Simulation summary

monoclinic CsBi4Te6 (space group C2/m, No. 12) by r²SCAN → volume per atom 38 Å^3/atom [measured: volume = 36.49 Å³/atom (293 K, diffraction)]
Mn3Ta2O8 (space group I41/a) by DFT-LDA → volume per atom 11 Å^3/atom [measured: volume = 11.81 Å³/atom (100 K, diffraction)]
γ′-Ni3Al (space group Pm-3m, No. 221) by r²SCAN → volume per atom 11 Å^3/atom
linnaeite (Co3S4) by rev-vdW-DF2 → volume per atom 14 Å^3/atom [measured: volume = 14.91 Å³/atom (diffraction)]
rock-salt BaS (space group Fm-3m, No. 225) by revPBE+D3 → volume per atom 32 Å^3/atom [measured: volume = 32.58 Å³/atom (diffraction)]
cubic GdRh (space group Pm-3m, No. 221) by vdW-DF2 → volume per atom 23 Å^3/atom [measured: volume = 20.27 Å³/atom (diffraction)]
α-ThSi2-type LaSi2 by HSE → volume per atom 21 Å^3/atom
Cu3Au-type PdAu3 by GGA-PBE → volume per atom 17 Å^3/atom